Computed values

When ordered In0.2Al0.8As0.4Sb0.6 in #8 (uniaxially strained by -1% along [010]) is calculated with HSE06 hybrid DFT (remark: without LO-TO splitting), the highest phonon wavenumber at q = 0 (without LO–TO splitting) is 350 cm⁻¹. We ran HSE06 hybrid DFT on HfNb3C4 in #65 and found that its DOS within ~0.2 eV of EF is 0.277 states/eV per atom, its polycrystalline shear modulus in the Voigt-Reuss-Hill approximation is 230.8 GPa, its Hill-averaged Young's modulus is 554.9 GPa, its Poisson's ratio (Voigt–Reuss–Hill average) is 0.202, its longitudinal wave speed cL in a polycrystal is 8.178 km s⁻¹ and its vt (polycrystal) is 4.998 km s⁻¹. We ran HSE12 on CaAg2As2 in #164 and found that its DOS within ~0.2 eV of EF is 0.384 states/eV per atom. In experiments on CuInO2 (R-3m), the volume is 13.60 Å³/atom (diffraction). We ran AM05 on 3R-CuInO2 and found that its volume is 13.7 Å³ per atom. We ran DFT (PBEsol) on Al2CS in #115 (at 4.5 GPa) and found that its volume is 14.6 Å³ per atom. When AgSO4 in #2 is calculated with r2SCAN meta-GGA, the volume is 13.7 Å³ per atom. We ran AM05 on Ru2RhAl3 in #123 and found that its theoretical VBM–CBM gap is 0.00 eV. When ordered YGa0.5Al0.5 in #123 is calculated with PET-OMAD-S (machine-learned potential), the volume is 22.3 Å³ per atom. We ran DFT (PBEsol) on LaAgSeTe in R-3m and found that its hole eff. mass (directional harmonic avg.) is 0.652 m_e. When SnSi3O8 in P-4 is calculated with HSE06 hybrid DFT, the density is 2.753 g cm⁻³, the mean NN distance is 1.642 Å, the unit-cell parameter a is 5.065 Å, the length of lattice vector c is 7.782 Å and the avg. NN distance at the Sn site (4 neighbors) is 1.911 Å. When HfGe in #225 is calculated with r2SCAN meta-GGA, the K0 is 124 GPa. We ran r2SCAN meta-GGA on ordered Sr1.5Ca0.5NF in #166 (remark: without LO-TO splitting) and found that its highest phonon wavenumber at q = 0 (without LO–TO splitting) is 482 cm⁻¹.